P8Se3S in Cm / r²SCAN+rVV10 / volume 21 Å³ per atom
hafnium monosilicide in Cmcm, orthorhombic / PET-OMAD-S (machine-learned potential) / volume 17 Å³ per atom [experimental value: HfSi (Pnma): volume = 16.97 Å³/atom (diffraction)]
La$_{2}$Ru$_{2}$Zn in Immm, orthorhombic / DFT (PBEsol) / volume 21 Å³ per atom
Na5PS in P4/mmm / SevenNet-l3i5 (machine-learned potential) / volume 22 Å³ per atom
Pb$_{5}$Sn$_{3}$ in R3m, rhombohedral / DFT (r2SCAN) / volume 40 Å³ per atom
HfW$_{2}$SiC$_{4}$ in P3m1, trigonal / vdW-DF3-opt1 / volume 13 Å³ per atom
ordered Sn$_{0.125}$Si$_{0.875}$ in R3m, rhombohedral / mBEEF / volume 22 Å³ per atom
Sc$_{3}$Sb$_{2}$Se in Immm, orthorhombic, [100] axis strained uniaxially by -2.4% / hybrid DFT (HSE06) / volume 23 Å³ per atom
NaLiIn$_{2}$Te$_{4}$ in I$\bar{4}$, tetragonal / DFT (r2SCAN) / volume 36 Å³ per atom
EuZn$_{2}$GaSi in I4mm, tetragonal / PET-OMat-S (machine-learned potential) / volume 19 Å³ per atom
Na2GaAlO4 in I-4 / r²SCAN+D3(BJ) / volume 12 Å³ per atom
Ba$_{2}$Au$_{3}$Ga in Pmm2, orthorhombic / BEEF-vdW / volume 30 Å³ per atom
YPd in Cmcm, -1.2% uniaxial strain along [010] / MACE-MPA-0 (machine-learned potential) / volume 23 Å³ per atom
Au4MnCu in P2/m / HISS / volume 17 Å³ per atom
In$_{2}$Ga$_{2}$AsSb$_{3}$ in Pmm2, orthorhombic, ε$_{biax}$ = +2% in the (100) plane / rev-vdW-DF2 / volume 32 Å³ per atom
Sc4IrPd3 in P4/mmm / r²SCAN+SOC / volume 18 Å³ per atom
LaCuIn$_{3}$ in I4mm, tetragonal / DFT (r2SCAN) / volume 24 Å³ per atom
BaPtAuGe$_{2}$ in I$\bar{4}$m2, tetragonal / hybrid DFT (HSE06) / volume 22 Å³ per atom
RuRh in Pmmn, orthorhombic / MACE-MPA-0 (machine-learned potential) / volume 14 Å³ per atom
ordered Ge$_{0.75}$Si$_{0.25}$O$_{2}$ in Cmmm, orthorhombic / rigid-ion Morse (force field) / volume 9 Å³ per atom
Sc$_{6}$BCSn$_{2}$ in Fm$\bar{3}$m, cubic / rMS-RPBEl / volume 20 Å³ per atom
WNi$_{3}$ in R$\bar{3}$m, rhombohedral / MACE-MPA-0 (machine-learned potential) / volume 12 Å³ per atom
YTi$_{2}$TaO$_{8}$ in I$\bar{4}$m2, tetragonal / DFT-LDA / volume 12 Å³ per atom
TiIrRhSn in I$\bar{4}$m2, tetragonal / HISS / volume 15 Å³ per atom